| Crystal | Space group | Method | Remark | Result | experimental value |
|---|---|---|---|---|---|
| tetragonal MoCrCoO6 | P4_2nm | r²SCAN+rVV10 | - | largest atomic moment 2.22 μB; magnetisation 0.00 T; lead of parallel spins over the best other order -9 meV per magnetic atom | - |
| rhombohedral TcMnCl6 | R3 | r²SCAN+rVV10 | the magnetic order is undecided | largest atomic moment 4.36 μB; magnetisation 0.12 T; lead of parallel spins over the best other order -35 meV per magnetic atom | - |
| monoclinic CrBeF6 | C2 | r²SCAN+U | - | largest atomic moment 1.56 μB; magnetisation 0.22 T; lead of parallel spins over the best other order -0.3 meV per magnetic atom | - |
| tetragonal FeNaO2 | I-42d | GGA-PBE | - | largest atomic moment 3.23 μB; magnetisation 0.00 T; lead of parallel spins over the best other order -611 meV per magnetic atom | FeNaO2 (R-3m): saturation moment per atom = 1.25 μB (in a saturating field, pulsed-field magnetization to 25 T); FeNaO2 (β, Pna21): ordered moment = 4.2 μB (for Fe, 290 K) |
| fluorite EuF2 | - | r²SCAN+rVV10 | the magnetic order is undecided | largest atomic moment 6.77 μB; magnetisation 1.69 T; size of the spin polarisation at Fermi level 100 %; lead of parallel spins over the best other order 1 meV per magnetic atom | - |
| cubic AlCo3Y2 | P4_332 | r2SCAN meta-GGA | the magnetic order is undecided | largest atomic moment 1.56 μB; magnetisation 0.40 T; size of the spin polarisation at Fermi level 18 %; lead of parallel spins over the best other order 3 meV per magnetic atom | - |
| Mn3PtO6 | Cmmm | r²SCAN+U | - | largest atomic moment 4.23 μB; magnetisation 1.24 T; size of the spin polarisation at Fermi level 75 %; lead of parallel spins over the best other order 25 meV per magnetic atom | - |
| Ag2TcI6 | P-31m | r²SCAN+rVV10 | - | largest atomic moment 2.20 μB; magnetisation 0.00 T; lead of parallel spins over the best other order -9 meV per magnetic atom | - |
| orthorhombic CoLiNaN | Pmmm | r2SCAN meta-GGA | - | largest atomic moment 1.40 μB; magnetisation 0.00 T; lead of parallel spins over the best other order -360 meV per magnetic atom | - |
| CeMoSi | Pmmn | r2SCAN meta-GGA | - | largest atomic moment 1.02 μB; magnetisation 0.26 T; size of the spin polarisation at Fermi level 49 %; lead of parallel spins over the best other order 10 meV per magnetic atom | - |
| orthorhombic CrNa2Se2 | Immm | r²SCAN+rVV10 | - | largest atomic moment 3.46 μB; magnetisation 0.00 T; lead of parallel spins over the best other order -14 meV per magnetic atom | - |
| tetragonal MnCr5B4 | P4/m | GGA-PBE | - | largest atomic moment 1.52 μB; magnetisation 0.00 T; size of the spin polarisation at Fermi level 0.0 %; lead of parallel spins over the best other order -59 meV per magnetic atom | - |
| tetragonal PtEuSi3 | I4mm | GGA-PBE | - | largest atomic moment 6.66 μB; magnetisation 0.00 T; size of the spin polarisation at Fermi level 0.0 %; lead of parallel spins over the best other order -2 meV per magnetic atom | saturation moment per atom = 1.36 μB (tetragonal BaNiSn3-type, single crystal, in a saturating field, 2 K, magnetization) |
| monoclinic Mn2CaF10 | C2 | r²SCAN+U | the magnetic order is undecided | largest atomic moment 2.38 μB; magnetisation 0.00 T; lead of parallel spins over the best other order 0.0 meV per magnetic atom | - |
| orthorhombic Cu2CaO3 | Pmmn | r2SCAN meta-GGA | - | largest atomic moment 0.51 μB; magnetisation 0.00 T; lead of parallel spins over the best other order -115 meV per magnetic atom | ordered moment = 0.2 μB (orthorhombic pseudo-ladder, single crystal, for Cu, neutron diffraction) |
| hexagonal MnTiSi | P-62m | r2SCAN meta-GGA | - | largest atomic moment 3.07 μB; size of the spin polarisation at Fermi level 29 % | - |
| hexagonal VAuS2 | P6_3/mmc | r2SCAN meta-GGA | - | largest atomic moment 0.79 μB; magnetisation 0.00 T; lead of parallel spins over the best other order -18 meV per magnetic atom | - |
| trigonal SnNiCo2Mn2 | P-3m1 | GGA-PBE | - | largest atomic moment 3.30 μB; magnetisation 1.47 T; size of the spin polarisation at Fermi level 85 %; lead of parallel spins over the best other order 70.6 meV per magnetic atom | - |
| hexagonal Pb3FeO5H | P6_3 | r²SCAN+U | - | largest atomic moment 3.94 μB; magnetisation 0.00 T; lead of parallel spins over the best other order -8 meV per magnetic atom | - |
| tetragonal W5Pb2O15 | P4/mbm | r2SCAN meta-GGA | the magnetic order is undecided | largest atomic moment 0.04 μB; magnetisation 0.01 T; size of the spin polarisation at Fermi level 37 % | - |
| orthorhombic WGd2O6 | P2_12_12_1 | r²SCAN+U | - | largest atomic moment 6.86 μB; magnetisation 0.00 T | - |
| monoclinic CrO2 | C2/m | r²SCANh | - | largest atomic moment 1.94 μB; magnetisation 0.81 T; lead of parallel spins over the best other order 14 meV per magnetic atom | CrO2 (P42/mnm): saturation magnetisation = 0.647 T (298 K) |
| monoclinic Mn2Cs3F9 | C2 | r²SCAN+U+rVV10 | the magnetic order is undecided | largest atomic moment 3.21 μB; magnetisation 0.37 T; lead of parallel spins over the best other order 0.0 meV per magnetic atom | - |
| tetragonal CoSr2O4 | I4/mmm | r2SCAN meta-GGA | - | largest atomic moment 1.88 μB; magnetisation 0.26 T; size of the spin polarisation at Fermi level 29 % | - |
| rhombohedral CrKS2 | R-3m | r2SCAN meta-GGA | the magnetic order is undecided | largest atomic moment 2.85 μB; magnetisation 0.43 T; lead of parallel spins over the best other order 0.0 meV per magnetic atom | ordered moment = 3.04 μB (for Cr, by neutron scattering) |
| tetragonal RuSr2H5 | P4/mmm | r2SCAN meta-GGA | - | largest atomic moment 0.05 μB; magnetisation 0.05 T; size of the spin polarisation at Fermi level 47 %; lead of parallel spins over the best other order 21 meV per magnetic atom | - |
| rhombohedral ReVCl6 | R-3 | r²SCAN+U | - | largest atomic moment 2.41 μB; magnetisation 0.00 T; lead of parallel spins over the best other order -41.4 meV per magnetic atom | - |
| orthorhombic PuSBr | Pmmn | r²SCAN+rVV10 | - | largest atomic moment 4.74 μB; magnetisation 0.00 T; lead of parallel spins over the best other order -3 meV per magnetic atom | - |
| monoclinic V2ZrS4 | C2/m | r²SCAN+D4 | - | largest atomic moment 2.06 μB; magnetisation 0.00 T; lead of parallel spins over the best other order -165 meV per magnetic atom | - |
| monoclinic MnBa2SiO6 | C2/c | r²SCAN+U | the magnetic order is undecided | largest atomic moment 2.69 μB; magnetisation 0.24 T; lead of parallel spins over the best other order 0.0 meV per magnetic atom | - |
| rhombohedral RbEuC2O6 | R-3 | r2SCAN meta-GGA | the magnetic order is undecided | largest atomic moment 5.97 μB; magnetisation 0.45 T; lead of parallel spins over the best other order 0.0 meV per magnetic atom | - |
| Fe9Rh3Ir4 | Pm-3m | r2SCAN meta-GGA | - | largest atomic moment 3.35 μB; size of the spin polarisation at Fermi level 70 %; lead of parallel spins over the best other order 28 meV per magnetic atom | - |